Crystal; Space group; experiment; Functional; Computed energy gap [eV]
CdSe₄Zn₃; Amm2, No. 38; CdSe4Zn3 (alloy, F-43m): band gap 2.46 eV (film, 15 K, photoluminescence); HSE06; 2.03
OPSiU; Pmc2₁, No. 26; -; HSE06; 0.37
Li₂MnS₄Sn; Pna2₁, No. 33; -; r2SCAN; 2.24
In₃IrSc₁₂; P4/mmm, No. 123; -; r2SCAN; 0.00
CrO₆SrTe; P-31c, No. 163; -; HSE06; 2.90
K2MnS3; Cmcm; -; HSE06; 0.00
AsBaCr₂O₁₀; P-1, No. 2; -; HSE06; 4.08
WMoRuPt; Pmmm; -; r2SCAN; 0.00